Zr₃CoBi(010) surface [P2₁/m], 7.9 Å film / r²SCAN+rVV10 / density of states within about 0.2 eV of the Fermi level: 0.897 states/eV per atom
SRO [Imma] / r2SCAN meta-GGA / density of states within about 0.4 eV of the Fermi level: 0.291 states/eV per atom / spin polarisation near the Fermi level: -85.19 % / largest spin moment on one atom: 1.427 μB; vs observed: SrRuO3 (Pnma): ordered moment = 1.4 μB (for Ru, neutron powder diffraction)
Pd2Ag5 [C2/m] / HSE06 hybrid DFT / density of states within about 0.4 eV of the Fermi level: 0.220 states/eV per atom
Sc₃Pd₂Ge₄ [C2/m] / HSE06 hybrid DFT / density of states within about 0.4 eV of the Fermi level: 0.287 states/eV per atom
Ni₆SnTeSe(100) surface [I4mm], 3.7 Å film / DFT-LDA / density of states within about 0.2 eV of the Fermi level: 1.184 states/eV per atom
SnGe₁₁ [R3], neutral vacant Ge site (site 4 of 7), 48-atom cell / r2SCAN meta-GGA / mean outward shift of the defect site's first shell of neighbours: -0.374 Å / largest shift of a host atom: 0.429 Å
Ga2Al2AsSb3 [Pm], Ge substituting for Ga (site 4 of 4), 1 in 8 / DFT (PBEsol) (remark: doubtful) / substitution energy: 0.9 eV
ordered Al₀.₃₇₅Ga₀.₆₂₅As₀.₈₇₅Sb₀.₁₂₅ [Pm] / r2SCAN meta-GGA / mean distance from Al to its 4 nearest neighbours: 2.502 Å